Calculated properties

| crystal | symmetry | system | method | remark | result | experimental value |
|---|---|---|---|---|---|---|
| Cd<sub>2</sub>ZnTe<sub>3</sub> | Cmc2<sub>1</sub> | - | DD-RSH-CAM | - | calculated smallest direct gap 2.011 eV | - |
| CdNb2O6 | C2/m | - | RS-DDH | - | calculated smallest direct gap 5.459 eV | - |
| Mg2Zn3S4Te | R3m | -1.5% biaxial strain in the (0001) plane | GW (G0W0 from r2SCAN) | - | calculated smallest direct gap 1.590 eV | - |
| Sb<sub>4</sub>S<sub>5</sub> | P2<sub>1</sub> | at 3 GPa | HSE06+D3(BJ) | - | calculated smallest direct gap 1.717 eV | - |
| ordered SrGaAlTe<sub>0.5</sub>S<sub>3.5</sub> | Cm | uniaxial [100] strain of +1.2% | r2SCAN0 | - | calculated smallest direct gap 4.709 eV | - |
| LaNbO4 | P4/nbm | - | PBEsol | - | calculated smallest direct gap 3.808 eV | LaNbO4 (monoclinic fergusonite, C2/c): band gap 4.35 eV (powder, UV-vis diffuse reflectance) |
| K<sub>4</sub>CdP<sub>2</sub> | R-3m | - | r2SCAN | - | calculated smallest direct gap 1.327 eV | - |
| CdIn2HfO6 | R3 | - | WC | - | calculated smallest direct gap 2.119 eV | - |
| Ca<sub>2</sub>TiO<sub>4</sub> | I4/mmm | - | PBEsol | - | calculated smallest direct gap 2.203 eV | - |
| PbZnS2 | Pmn21 | at 1 GPa | MS0 | - | calculated smallest direct gap 1.338 eV | - |
| Sr<sub>3</sub>Ca<sub>3</sub>PbS<sub>8</sub> | R-3m | - | DD-r2SCANH+SOC | - | calculated smallest direct gap 1.598 eV | - |
| Cl | P21/c | at 1.5 GPa | LDA | - | calculated smallest direct gap 1.608 eV | - |
| ordered In<sub>0.25</sub>Ga<sub>0.5</sub>Al<sub>0.25</sub>Sb | R3m | - | HSE06 | - | calculated smallest direct gap 0.611 eV | - |
| ordered In<sub>0.5</sub>Al<sub>0.5</sub>N | P3m1 | (11-20) in-plane biaxial strain of -1% | GW (G0W0 from r2SCAN) | - | calculated smallest direct gap 2.233 eV | In0.5Al0.5N (alloy, wurtzite, P63mc): optical gap 2.56 eV (film, sputtered on sapphire, degenerate n-type 10^20-10^21 cm-3, Burstein-Moss shifted) |
| ordered In<sub>0.2</sub>Ga<sub>0.2</sub>Al<sub>0.6</sub>Sb | Imm2 | - | DD-r2SCANH | - | calculated smallest direct gap 1.339 eV | - |
| Cs<sub>2</sub>PbZn<sub>2</sub>Se<sub>4</sub> | C2/m | - | HSE06 | - | calculated smallest direct gap 2.349 eV | - |
| Ga4P3Sb | Amm2 | - | r2SCAN+D3(BJ)-ATM | - | calculated smallest direct gap 0.504 eV | - |
| PbZn<sub>3</sub>Se<sub>2</sub>Te<sub>2</sub> | Amm2 | lattice fixed to that of PbCd<sub>3</sub>Se<sub>2</sub>Te<sub>2</sub> | DD-RSH-CAM | - | calculated smallest direct gap 2.040 eV | - |
| ZnTa<sub>2</sub>O<sub>6</sub> | C2/m | lattice fixed to that of CdTa<sub>2</sub>O<sub>6</sub> | PBEsol | - | calculated smallest direct gap 3.966 eV | unstrained ZnTa2O6 (Pbcn): band gap 4.36 eV |
| ordered Si<sub>0.125</sub>Ge<sub>0.875</sub> | P-4m2 | at 4 GPa | GFN1-xTB (tight binding) | doubtful: the gap is so narrow that the bands may be crossed or inverted | calculated smallest direct gap 0.116 eV | - |
| Pb<sub>2</sub>CdSnTe<sub>4</sub> | R-3m | - | HSE06 | - | calculated smallest direct gap 0.945 eV | - |
| ordered AlP<sub>0.8</sub>Sb<sub>0.2</sub> | R3m | lattice fixed to that of Al<sub>5</sub>As<sub>4</sub>Sb | vdW-DF-cx | - | calculated smallest direct gap 0.589 eV | - |
| AgInC<sub>4</sub>N<sub>4</sub> | P-43m | at 3 GPa | B3PW91 | - | calculated smallest direct gap 5.996 eV | - |
| Sc<sub>2</sub>GaN<sub>3</sub> | I4/mmm | at 3 GPa | HLE16 | - | calculated smallest direct gap 0.835 eV | - |
| VAlC<sub>2</sub> | P3m1 | - | HSE06 | doubtful: it relaxed to a cell whose proportions differ from the given one's by over 8% | calculated smallest direct gap 0.658 eV | - |
| CuAu-ordered Ga<sub>0.5</sub>Al<sub>0.5</sub>As | - | - | HSE06 | - | calculated smallest direct gap 1.952 eV | - |
| ordered In<sub>0.25</sub>Ga<sub>0.75</sub>P<sub>0.5</sub>Sb<sub>0.5</sub> | P-4m2 | (001) in-plane biaxial strain of -2% | r2SCAN+D3(BJ) | - | calculated smallest direct gap 0.454 eV | - |
| baddeleyite-type TaNO | - | (010) in-plane biaxial strain of -0.8% | PBE0+SOC | - | calculated smallest direct gap 3.993 eV | unstrained TaNO (P21/c): smallest direct gap 2.67 eV (powder, optical) |
| Be<sub>3</sub>MgSeTe<sub>3</sub> | R3m | uniaxial [0001] strain of -0.8% | HSE06 | - | calculated smallest direct gap 2.481 eV; energy relative to the unstrained cell 0.549 meV/atom; uniaxial stress, positive in tension -0.938 GPa | - |
| CsKCaBrI<sub>3</sub> | Imm2 | lattice fixed to that of CsRbCaBrI<sub>3</sub> | HISS | - | calculated smallest direct gap 5.209 eV | - |
| BaSn<sub>2</sub>S<sub>3</sub> | P-3m1 | - | SCAN | - | calculated smallest direct gap 0.822 eV | - |
| SbF3 | Cmcm | - | evGW0@PBEsol | - | calculated smallest direct gap 6.354 eV | - |